Simulation summary

Task: estimate the r²SCAN result for NaGaTe2 (No. 33).
Answer: shear modulus 8 GPa and E 20 GPa

Task: estimate the strained cells' levels (r2SCAN, without spin-orbit coupling) result for MgCd7Te16 (No. 81).
Answer: electron DP constant 0.7 eV

Task: estimate the r²SCAN result for Ga3AlO6 (No. 8).
Answer: volume per atom 10 Å^3/atom

Task: estimate the HSE result for HgNb2O6 (Pbcn).
Answer: calculated direct band gap 4.31 eV and bandgap calculated with spin–orbit coupling (SOC) 4.26 eV

Experimentally, AgAuZn2 (Fm-3m) has a volume of 15.60 Å³/atom (diffraction).
Task: estimate the r²SCAN result for Heusler AgAuZn2.
Answer: volume per atom 16 Å^3/atom

Task: estimate the HSE result for MgZnTe2 (No. 122).
Answer: calculated band-gap energy 2.7 eV

Task: estimate the r2SCAN+U result for manganese(II) metavanadate (No. 12) (remark: the magnetic order is undecided).
Answer: largest site-resolved magnetic moment 4.10 μ_B, spontaneous magnetization 0.50 T and energy gain of the FM state over the most stable alternative spin configuration 0.0 meV per magnetic atom

Q: What does r²SCAN give for the (102) MoOsB4 surface (No. 51)?
A: The surface energy σ is 3.5 J m-2.

Task: estimate the Eliashberg theory (on r2SCAN's linear response, with PBEsol's spin-orbit correction) result for BaRe3N6 (P-62m) (spin-orbit: if heavy).
Answer: superconducting Tc within the isotropic approximation to Eliashberg theory 0.0 K, superconducting transition temperature from anisotropic Eliashberg theory in r2SCAN, including any correction for spin-orbit coupling 0.0 K, electron-phonon coupling parameter λel-ph 0.06, logarithmic average phonon frequency ω_log in r2SCAN, including any spin-orbit correction 48.8 meV, Sommerfeld coefficient γ (r2SCAN, SOC-corrected where applicable) 1.75 mJ/(mol K²) and λep⟨(ħω)²⟩ in r²SCAN, including any correction for spin–orbit coupling 271 meV²

Task: estimate the r²SCAN result for SnSiO4 (No. 141).
Answer: B0 225 GPa

Task: estimate the HSE result for In2Ga3O6N (No. 186).
Answer: calculated band-gap energy 2.4 eV

Task: estimate the r2SCAN, at 300 K with vibrations result for Co5Te8 (No. 164).
Answer: vibrationally corrected r²SCAN volume at 300 K 21.88 Å^3/atom